DFT results

At the optB86b-vdW level, TaSiGe (P3112) (-2.4% uniaxial strain along [0001], other dimensions held) shows a DOS within ~0.2 eV of E_F of 0.331 states/eV per atom.
According to PBEsol+SOC, Ti2Cu3Ga (Cmmm) has a DOS within ~0.2 eV of E_F of 1.012 states/eV per atom, a max. atomic spin moment m_s of 0.586 μ_B and a magnitude of the largest atomic orbital magnetic moment of 0.003 μ_B.
At the vdW-DF-C09 level, CuMoF6 (No. 148) shows a DOS within ~0.2 eV of E_F of 0.720 states/eV per atom, a spin polarization P close to the Fermi level of 100 % and a max. atomic spin moment m_s of 1.030 μ_B.
At the MS-B86bl level, AuZrP2 (No. 129) shows a DOS within ~0.2 eV of E_F of 0.353 states/eV per atom.
At the PBEsol+SOC level, MnPd (P4/mmm) (+2% biaxial strain in the (001) plane) (remark: not the ground state; doubtful: the k-mesh, or the interpolation on it, may be too coarse) shows a DOS within ~0.2 eV of E_F of 0.514 states/eV per atom.
At the PBEsol level, ScCoZn (No. 74) (+1% biaxial strain in the (100) plane) shows a DOS within ~0.2 eV of E_F of 0.686 states/eV per atom, a strain energy E_s of 1.806 meV/atom and an average in-plane stress (tensile positive) of 2.099 GPa.
At the HSE06 level, Pd6AuPt (P4/mmm) shows a DOS within ~0.2 eV of E_F of 1.005 states/eV per atom.
At the r²SCAN level, La2Ir4GaSi3 (No. 115) shows a DOS within ~0.2 eV of E_F of 0.569 states/eV per atom.
At the HSE06 level, KNi2S2 (No. 139) (remark: doubtful: it relaxed to a cell whose proportions differ from the given one's by over 8%) shows a DOS within ~0.2 eV of E_F of 0.634 states/eV per atom.
According to PBEsol, Mo2N (No. 136) has a DOS within ~0.2 eV of E_F of 0.708 states/eV per atom.
At the HSE12s level, Zr4Ti2MoBi (No. 38) shows a DOS within ~0.2 eV of E_F of 0.523 states/eV per atom.
At the v2-sregTM level, CuAuSn (I4/mmm) (+3% biaxial strain in the (001) plane, other dimensions held) shows a DOS within ~0.2 eV of E_F of 0.329 states/eV per atom.
At the PBEsol level, Fe3Pt2Pd5 (P4/mmm) (on the lattice of Fe3Pt2Ni5) (remark: doubtful) shows a DOS within ~0.2 eV of E_F of 0.883 states/eV per atom, a magnetocrystalline anisotropy energy (positive for an easy axis) of -0.139 meV/atom and a volumetric magnetocrystalline anisotropy K_mc (positive for easy axis, negative for easy plane) of -1.900 MJ/m³.
According to r²SCAN, Ta2TiGe (Cmcm) has a DOS within ~0.2 eV of E_F of 0.678 states/eV per atom, a Hill-averaged shear modulus G_H of 56.11 GPa, a Young's modulus (Voigt–Reuss–Hill average) of 152.5 GPa, a VRH Poisson's ratio of 0.359, a longitudinal wave velocity of the polycrystalline aggregate of 4.593 km/s and a v_t (polycrystal) of 2.155 km/s.
At the r2SCAN+rVV10 level, PtVMoTe6 (Cm) shows a DOS within ~0.2 eV of E_F of 0.323 states/eV per atom.
At the PBEsol+SOC level, A-type Tb2O3 (+2% biaxial strain in the (0001) plane) shows a DOS within ~0.2 eV of E_F of 2.590 states/eV per atom, a max. atomic spin moment m_s of 5.748 μ_B and a magnitude of the largest atomic orbital magnetic moment of 1.668 μ_B.
According to PBEsol, MnFePtNi (P4mm) (at 6 GPa) (remark: not the ground state) has a DOS within ~0.2 eV of E_F of 1.289 states/eV per atom, an average Fermi velocity of 2.161 10⁵ m/s, a spin polarization P close to the Fermi level of -64.47 % and a max. atomic spin moment m_s of 3.390 μ_B.
At the LDA level, HfNbPtS6 (No. 156) shows a DOS within ~0.2 eV of E_F of 0.288 states/eV per atom.
At the HLE17 level, Co5Ag3 (No. 156) (no spin) shows a DOS within ~0.2 eV of E_F of 2.232 states/eV per atom.
According to PBEsol, Ni2In3 (No. 164) (-1.2% uniaxial strain along [0001]) has a DOS within ~0.2 eV of E_F of 0.341 states/eV per atom and a longitudinal stress in uniaxial tension (+) or compression (−) of -2.204 GPa.
According to PBEsol, FeSn2 (No. 140) (-1.6% biaxial strain in the (001) plane) has a DOS within ~0.2 eV of E_F of 0.543 states/eV per atom, a spin polarization P close to the Fermi level of -34.56 %, a max. atomic spin moment m_s of 1.488 μ_B, a magnetocrystalline anisotropy energy (positive for an easy axis) of -0.247 meV/atom, a volumetric magnetocrystalline anisotropy K_mc (positive for easy axis, negative for easy plane) of -2.232 MJ/m³ and an element-resolved orbital moment for the most magnetic element of 0.037 μ_B. Experiment gives unstrained FeSn2 (I4/mcm) an ordered moment of 1.7 μB (for Fe, 5 K, magnetic structure in MAGNDATA).
According to WC, LaPt2Al2 (No. 129) has a DOS within ~0.2 eV of E_F of 0.749 states/eV per atom.
According to LDA, Zr3Pd2Cu (No. 65) has a DOS within ~0.2 eV of E_F of 1.078 states/eV per atom.
At the r²SCAN level, V3GeN (No. 63) shows a DOS within ~0.2 eV of E_F of 0.701 states/eV per atom.